InAlO<sub>3</sub> in Imma / PBE / m<sub>e</sub>*: 0.26 m_e
ZrPtSi(001) slab in Pnma, film 11.3 angstroms in thickness / MACE-MPA-0+D3(BJ) (machine-learned potential) / γ<sub>surf</sub>: 2.8 J/m2
Ni<sub>2</sub>RuAl<sub>3</sub> in P-3m1 / r²SCAN / density of states within about 0.4 eV of the Fermi energy: 0.495 states/eV per atom
PbSn<sub>3</sub>O<sub>4</sub> in Amm2, sheet, 2 layers thick / PBE+D3(BJ) (remark: doubtful) / conduction band minimum below the vacuum level: 2.6 eV
Pb3STe2 in I4/mmm, neutral O interstitial, 30-atom cell, from the pure elements / r²SCAN (remark: doubtful: it includes the strain energy of another functional's geometry) / formation enthalpy: 1.1 eV
PdAsSe in P213, (110) surface, 12.9 Å film / PET-MAD-S 1.6 (machine-learned potential) / γ<sub>surf</sub>: 0.8 J/m2
Heusler VMn2Al in Fm-3m, (110) surface, 6.2 Å film / LDA (remark: doubtful) / net magnetization: 0.8 Bohr magnetons per atom
GaAlO3 in Cm / SevenNet-l3i5 (machine-learned potential) / V/N: 10 A^3/atom
chalcopyrite AgAlTe<sub>2</sub>(110) slab, film 8.8 angstroms in thickness / LDA / computed direct gap E<sub>g</sub>,dir: 1.438 eV; vs experiment: bulk AgAlTe2 (chalcopyrite, I-42d): band gap = 2.27 eV (300 K)
CoMoGe2 in P21, (100) surface, 4.8 Å film / PBEsol / work function φ: 4.8 eV
orthorhombic tridymite (SiO<sub>2</sub>) in C222<sub>1</sub>, (110) facet, film 13.0 angstroms in thickness / PBEsol / computed direct gap E<sub>g</sub>,dir: 1.766 eV; vs experiment: bulk SiO2 (P42/mnm): optical gap = 8.75 eV (single crystal, 290 K, optical absorption threshold)
M'-YTaO4 in P2/c / PBE (remark: doubtful: it includes the strain energy of another functional's geometry) / E<sub>f</sub>: -3.3 eV per atom; vs experiment: formation enthalpy = -2067 kJ/mol (M' monoclinic, powder, 298 K, oxide melt solution calorimetry with literature oxide enthalpies)